Q: What does AM05 give for CdSiF6 [#148]?
A: The formation energy is -2.89 eV/atom.

Task: estimate the r2SCAN+SOC result for Nb2ZrSi2C5 [#160].
Answer: density of states within about 0.2 eV of the Fermi level 0.357 states/eV per atom

Task: estimate the DFT-PBEsol result for ZnCuMg [#107].
Answer: density of states within about 0.2 eV of the Fermi level 0.249 states/eV per atom, mean Fermi velocity 11.19 10⁵ m/s, shear modulus (Hill average) 41.78 GPa, Young's modulus (Hill average) 106.6 GPa, elastic constant C11 108.3 GPa and elastic constant C12 70.73 GPa

Q: What does PET-OMAD-S (machine-learned potential) give for BiAuSrBa [#216] (remark: without LO-TO splitting)?
A: The highest zone-center phonon frequency is 100 cm-1.

Q: What does DFT-PBEsol give for ZnCuRhAu [#216]?
A: The volume is 13.6 Å³/atom.

Q: What does PET-OMat-S (machine-learned potential) give for AlB [#166]?
A: The volume is 10.8 Å³/atom.

Q: What does MS0 give for SnAg2NiTe4 [#121]?
A: The density of states within about 0.2 eV of the Fermi level is 0.649 states/eV per atom.

Task: estimate the DFT-r2SCAN result for Cu3Pt2Sr [#191] (lattice fixed to that of SrPt2Au3).
Answer: theoretical band gap 0.00 eV

Q: What does r2SCAN+rVV10 give for Sr2N2Cl [C2/c]?
A: The formation energy is -1.45 eV/atom.

Task: estimate the DFT-r2SCAN result for trilead tetraoxide [#55].
Answer: volume 17.0 Å³/atom
Experimentally, Pb3O4 (P42/mbc) has a volume of 18.20 Å³/atom (293 K, diffraction).

Task: estimate the DFT-r2SCAN result for TiCo2Al2 [I4/mmm] (at 2 GPa).
Answer: net magnetic moment 0.82 μB/atom

Task: estimate the DFT-HSE06 result for ordered Sn0.125Ge0.875 [#115].
Answer: formation energy 0.03 eV/atom

Q: What does PET-MAD-S 1.6 (machine-learned potential) give for AlGa2Y2Sb5 [#160] (remark: without LO-TO splitting)?
A: The highest zone-center phonon frequency is 304 cm-1.

Task: estimate the BEEF-vdW result for Be2BaP2 [#164].
Answer: volume 18.8 Å³/atom

Q: What does DFT-PBEsol give for BiCa2ScO6 [#146]?
A: The elastic constant C13 is 84.64 GPa, the elastic constant C33 is 166.6 GPa, the elastic constant C44 is 69.54 GPa, the Poisson's ratio (Hill average) is 0.286, the longitudinal speed of sound in a polycrystal is 6.368 km/s and the transverse speed of sound in a polycrystal is 3.485 km/s.

Task: estimate the DFT-PBEsol result for ordered Pb2SnSe0.5S0.5Te2 [#8].
Answer: shear modulus (Hill average) 28.42 GPa, Young's modulus (Hill average) 71.28 GPa, highest zone-centre vibration of the computed cell 163.6 cm⁻¹, energy of mixing from Pb2SnSeTe2 and Pb2SnSTe2 in the P3m1 structure 0.895 meV/atom, Poisson's ratio (Hill average) 0.254 and longitudinal speed of sound in a polycrystal 3.348 km/s